When a neutral Mg-on-Al antisite in MgAg6Al [P4/mmm] (32-atom cell) is calculated with DFT-PBEsol, the density of states within about 0.4 eV of the Fermi energy is 0.285 states/eV per atom.
When BaSiSe3 [C2/m] is calculated with vdW-DF-cx, the calculated max. energy gap near EF is 2.340 eV and the calculated energy separation between the highest filled and lowest empty states is 2.340 eV.
When the (110) facet of Ag5Al4 [I4/mmm] (12.3 Å thin film) is calculated with DFT (LDA) (remark: doubtful), the density of states within about 0.2 eV of the Fermi energy is 0.317 states/eV per atom.
When a Pt-on-Ag substitution (12-fold site) in Ag2Cu3Al5 [Cm] (x_Pt = 25%) is calculated with DFT-PBEsol, the density of states within about 0.4 eV of the Fermi energy is 0.239 states/eV per atom.
When the (110) surface of HfZr4C4N [I4/mmm] (9.3 Å film) is calculated with HSEsol, the work function is 3.61 eV.
We ran DFT-HSE06 on Ir3Pt [P4/mmm] and found that its density of states within about 0.4 eV of the Fermi energy is 0.814 states/eV per atom.
When V12Al3Sn [Pmmm] is calculated with r2SCAN+SOC, the density of states within about 0.4 eV of the Fermi energy is 1.250 states/eV per atom.
We ran DFT-r2SCAN on the (101) facet of Ni3AuZn2 [P4/mmm] (8.0 Å thin film) and found that its work function is 4.36 eV.
When LiAg2ScBi2 [C2/m] is calculated with DFT-PBEsol, the unit-cell parameter b is 4.556 angstrom, the c lattice constant is 7.196 angstrom, the calculated density is 8.791 g/cc, the mean nearest-neighbor separation is 2.857 angstrom, the average distance from Li to its 7 nearest neighbors is 2.852 angstrom and the average distance from Ag to its 7 nearest neighbors is 2.850 angstrom.
When a C-on-N substitution (site 3 of 3) in Ga4N3P [Pm] (1/12 substitution) is calculated with DFT-HSE06 (remark: doubtful), the net magnetic moment of the simulation cell (spin only) is 0.000 Bohr magnetons and the maximum site-projected spin moment is 0.000 Bohr magnetons.
We ran DFT-PBEsol on a neutral S-on-Hg antisite defect (site 2 of 2) in CdHg3S2Te2 [Amm2] (32-atom host supercell) and found that its avg. 1NN radial relaxation around the defect (+ outward, − inward) is -0.031 angstrom and its maximum host-atom displacement Δr_max is 0.924 angstrom.
When CdHg4S2Se3 [Imm2] is calculated with SOGGA (remark: doubtful: it includes the strain energy of another functional's geometry), the E_form is -0.23 eV atom⁻¹.
We ran DFT (LDA) on a neutral Ga-on-Zn antisite in Ti2ZnGa [P4/mmm] (32-atom cell) and found that its density of states within about 0.4 eV of the Fermi energy is 0.852 states/eV per atom.
We ran optPBE-vdW on a neutral H interstitial defect in SrAu11Cu [P-1] (26-atom host supercell) and found that its density of states within about 0.4 eV of the Fermi energy is 0.263 states/eV per atom.
When YHf2N3 [Immm] is calculated with DFT-HSE06, the density of states within about 0.4 eV of the Fermi energy is 0.207 states/eV per atom.
When a Bi-on-Cu substitution in chalcopyrite CuInS2 [I-42d] (1/8 substitution) is calculated with DFT-HSE06, the calculated max. energy gap near EF is 0.851 eV and the calculated energy separation between the highest filled and lowest empty states is 0.851 eV. In experiments on undoped CuInS2 (chalcopyrite, I-42d), the band gap is 1.55 eV (single crystal, optical absorption).
We ran vdW-DF-cx on a Sn-on-Al substitution in CaScAu4Al2 [R-3m] (1/8 substitution) (remark: doubtful: it includes the strain energy of another functional's geometry) and found that its energy of substitution is 0.21 eV.
We ran r2SCANh on a Pd-on-Ti substitution in baddeleyite TiO2 (1/8 substitution) and found that its calculated max. energy gap near EF is 2.666 eV and its calculated energy separation between the highest filled and lowest empty states is 2.666 eV. As measured, undoped TiO2 (phase not stated) has a band gap of 3.2 eV.
We ran r2SCAN-L on a neutral B interstitial defect in Pt3CuAl6 [P3m1] (supercell size: 40 atoms, reference: pure elements) (remark: doubtful: it includes the strain energy of another functional's geometry) and found that its ΔEf is 2.42 eV.
We ran DFT-r2SCAN on a Mn-on-vanadium substitution in NbVO5 [Pnma] (1/4 substitution) and found that its calculated max. energy gap near EF is 1.335 eV and its calculated energy separation between the highest filled and lowest empty states is 1.335 eV.
When Mn3FeBC3 [Pm] is calculated with r2SCAN+rVV10, the magnetic moment per atom is 1.14 Bohr magnetons per atom.
When the (110) facet of Mn3Fe4 [C2/m] (7.6 Å thin film) is calculated with DFT-PBEsol, the work function is 4.72 eV.
We ran DFT-PBEsol on a neutral Tl vacancy in Lu5Tl3 [P63/mcm] (32-atom cell) and found that its density of states within about 0.4 eV of the Fermi energy is 0.965 states/eV per atom.
We ran SevenNet-l3i5+D3(BJ) (machine-learned potential) on Ba5SrTiO8 [Immm] (remark: doubtful: the cell and its end members may not have kept one structure) and found that its enthalpy of mixing ΔH_mix from the Fm-3m end members Sr6TiO8 and Ba6TiO8 is 14.89 meV per atom.
When the (11-20) facet of Hf2NiCu3Ga2 [P3m1] (6.2 Å thin film) is calculated with DFT-HSE06, the work function is 4.73 eV.
We ran DFT-HSE06 on a B-on-Si substitution (site 1 of 2) in two-layer pseudowollastonite (CaSiO3) [C2/c] (1/6 substitution) and found that its energy of substitution is 3.53 eV.
We ran DFT (LDA) on the (110) facet of Y5Cu4Ga [P4/mmm] (4.9 Å thin film) (remark: doubtful) and found that its density of states within about 0.2 eV of the Fermi energy is 1.206 states/eV per atom.
We ran PET-MAD-S 1.6 (machine-learned potential) on Sc5CuSe8 [F-43m] and found that its bulk modulus K is 63 GPa.
We ran RPA@r2SCAN on Hf6PdSb [Pm-3] and found that its E_form is -0.26 eV atom⁻¹.
When the (100) facet of HfRuSi [Pnma] (12.7 Å thin film) is calculated with DFT-HSE06, the work function is 4.73 eV.
When YScAlInN4 [Cm] is calculated with WC, the hole effective mass (harmonic mean over directions) is 0.407 m_0.
We ran EAM (force field) on Pd3Au8 [C2/m] (remark: without LO-TO splitting) and found that its highest-frequency Γ mode without LO–TO splitting is 147 cm-1.